Within HSE, a slab model of the (10-10) surface of Sc-Rh-Al-Sn compound Sc3RhAl3Sn2 (approximately 12 Å thick, indexed in the ordered unit cell, with Zr on the outermost Sc sites) is found to have a workfunction of 3.8 eV.
the Sc-Ir-Al compound Sc2IrAl in Fm-3m, #225 was studied in rVV10, where its mean density of states in a window of roughly ±0.4 eV centred on E_F equals 0.448 states/eV per atom.
A neutral missing Rh atom (v_Rh) (4-fold site) in Sr-Rh-Zn compound SrRh2Zn2 in I4/mmm, #139 (30 atoms per supercell) was studied in r²SCAN, where its mean density of states in a window of roughly ±0.4 eV centred on E_F equals 0.485 states/eV per atom.
Within r²SCAN, the (010) facet of Ir-Rh-Al compound IrRhAl4 in C2/m, #12 (t_film = 3.6 Å) is found to have a workfunction of 3.9 eV.
Within HSEsol+SOC, the (110) facet of cadmium difluoride (CdF2) in P4_2/mnm, #136 (t_film = 14.5 Å) is found to have an EA of 5.1 eV. Experiment gives CdF2 (fluorite, Fm-3m) an electron affinity of 4 eV (single crystal, photoemission yield).
A neutral S-on-Cu antisite in BaCu3S3 in R-3 (28-atom cell) was studied in optPBE-vdW, where its mean density of states in a window of roughly ±0.4 eV centred on E_F equals 0.633 states/eV per atom.
the Y-Nb-Al compound YNb2Al4 in I4/mmm, #139 was studied in HSE, where its mean density of states in a window of roughly ±0.4 eV centred on E_F equals 0.390 states/eV per atom.
BaNiF4 in Cmc21 was studied in GGA-PBEsol, where its largest atomic spin magnetic moment equals 1.638 Bohr magnetons. In the lab, it shows an ordered moment of 1.96 μB (for Ni, 4.2 K, powder neutron diffraction).
A neutral Hg self-interstitial (Hg_i) in Hg3MgSe2Te2 in Cmm2, #35 (32-atom cell, chemical potentials of the pure elements) was studied in GGA-PBEsol (remark: doubtful), where its E_f equals 1.2 eV.
Within DFT-LDA, Bi on the Si site (Bi_Si) in copper zinc silicon selenide (Cu2ZnSiSe4) in Pmn2_1, #31 (1 out of 4) (remark: doubtful) is found to have a net spin magnetization integrated over the cell of 0.000 Bohr magnetons and a largest atomic spin magnetic moment of 0.000 Bohr magnetons.
Within HSE12s+SOC, V7Nb7Ta7C12P2 in P1, #1 (close dopant pair) is found to have a mean density of states in a window of roughly ±0.4 eV centred on E_F of 0.335 states/eV per atom.
Within OFR2, As on the Bi site (As_Bi) in scandium bismuth oxide Sc2BiO2 in I4/mmm, #139 (1 out of 5) is found to have a mean density of states in a window of roughly ±0.4 eV centred on E_F of 0.138 states/eV per atom.